Simulation summary

r2SCAN predicts that Na3Bi2O6 (space group C2) has a volume of 15 Å³ per atom. r2SCAN+rVV10 gives orthorhombic Cs2Se2 (space group Immm) a volume of 47 Å³ per atom. r2SCAN gives MoPt5Si (space group P4/mmm) a volume of 15 Å³ per atom. r2SCAN gives tetragonal Cu6CsP2 (space group I4/mmm) a volume of 18 Å³ per atom. r2SCAN gives ReFeIr2 (space group P4/mmm) a volume of 14 Å³ per atom. r2SCANh gives triclinic Ta15AuCa8O48 (space group P1) a volume of 13 Å³ per atom. r2SCAN predicts that rhombohedral Ta3C (space group R-3m) has a volume of 15 Å³ per atom. r2SCAN predicts that orthorhombic CuLaBaS3 (space group Pnma) has a volume of 24 Å³ per atom. r2SCAN+D4 predicts that rhombohedral Mo6ZnS14Cl10 (space group R3m) has a volume of 25 Å³ per atom. r2SCAN+rVV10 gives trigonal Pt8Rh4Li6Ge3Si3 (space group P-3m1) a volume of 15 Å³ per atom. r2SCAN+rVV10 predicts that Mo4SbTe7 (space group C2/m) has a volume of 25 Å³ per atom. r2SCAN+U gives triclinic CoLi2Cs2O4 (space group P-1) a volume of 17 Å³ per atom. r2SCAN predicts that tetragonal Ni10CsGe6 (space group P4/mmm) has a volume of 18 Å³ per atom. r2SCAN predicts that triclinic Mo3Sb2O14 (space group P-1) has a volume of 14 Å³ per atom. r2SCAN predicts that orthorhombic AlRuCa (space group Imma) has a volume of 19 Å³ per atom. r2SCAN predicts that trigonal Hf7C5Bi4 (space group P-3m1) has a volume of 19 Å³ per atom. r2SCAN predicts that triclinic Pd8CuSr7F48 (space group P-1) has a volume of 15 Å³ per atom. r2SCAN+rVV10 predicts that triclinic In2LiK5NHS5 (space group P-1) has a volume of 25 Å³ per atom. vdW-DF-cx predicts that tetragonal W2Si (space group P4/nmm) has a volume of 15 Å³ per atom. r2SCAN+rVV10 gives monoclinic SnS (space group P2/c) a volume of 25 Å³ per atom. Experiment gives SnS (Pnma) a volume of 24.31 Å³/atom (diffraction). r2SCAN predicts that orthorhombic AlAu (space group Pnma) has a volume of 17 Å³ per atom. r2SCAN predicts that triclinic WTa35N18 (space group P1) has a volume of 13 Å³ per atom. r2SCAN+rVV10 predicts that orthorhombic Ag2CaSiS4 (space group I222) has a volume of 21 Å³ per atom. r2SCAN+U predicts that orthorhombic Fe2YO5 (space group Pmmn) has a volume of 12 Å³ per atom.